{"formula": "SiSe", "sg": "Cmc21", "xc": "HSE06+D3", "remark": "doubtful", "volume [Å^3/atom]": 25.2}
{"formula": "C1 F1 Sr1(010) surface", "sg": "C2/m", "case": "8.1 Å thick film", "xc": "PBEsol", "calculated E_gap [eV]": 3.22}
{"formula": "C2 Si1 W1", "sg": "R3m", "xc": "LDA", "remark": "doubtful: it includes the strain energy of another functional's geometry", "formation energy per atom [eV per atom]": 0.31}
{"formula": "Al1 Cu1 Pt2", "sg": "P4/mmm", "case": "Li_Cu, 1 in every 8 substituted", "xc": "SG4", "density of states within about 0.4 eV of the Fermi energy [states/eV per atom]": 0.227}
{"formula": "Pt5 S5 Se4 Te1", "sg": "P3m1", "case": "V_S^{×} (site 5 of 5), periodic cell with 45 atoms", "xc": "GFN1-xTB (tight binding)", "density of states within about 0.4 eV of the Fermi energy [states/eV per atom]": 0.311}
{"formula": "Ge4 La1 Rh6", "sg": "P-6m2", "xc": "r2SCAN", "a [Å]": 7.173, "c [Å]": 3.886, "observed": "a = 7.158, c = 3.873 Å (X-ray diffraction)"}
{"formula": "TlGaSe2 (thallium gallium diselenide)", "sg": "I4/mcm", "xc": "HSE06", "calculated E_gap [eV]": 1.08, "observed": "TlGaSe2 (monoclinic, C2/c): band gap = 1.95 eV (indirect)"}
{"formula": "Pd5 Sn1(100) surface", "sg": "C2/m", "case": "12.4 Å thick film", "xc": "PBEsol", "surface energy σ [J m⁻²]": 1.78}
{"formula": "GdCu2In", "case": "(110) film, about 9 Å thick, with Hf for the outermost Gd", "xc": "r2SCAN", "magnetic moment per atom [μB/atom]": 0.92}
{"formula": "Au1 Pd1 Sc2", "sg": "P4/mmm", "case": "Sc_Au^{×}, periodic cell with 32 atoms", "xc": "r2SCAN", "density of states within about 0.4 eV of the Fermi energy [states/eV per atom]": 0.747}
{"formula": "N5 Ta4", "sg": "I4/m", "case": "Pb_Ta, 1 in every 16 substituted", "xc": "WC", "remark": "doubtful: it includes the strain energy of another functional's geometry", "substitution energy E_sub [eV]": 7.81}
{"formula": "Sc10Sn3Sb3", "sg": "P31m", "xc": "mBEEF", "density of states within about 0.4 eV of the Fermi energy [states/eV per atom]": 0.759}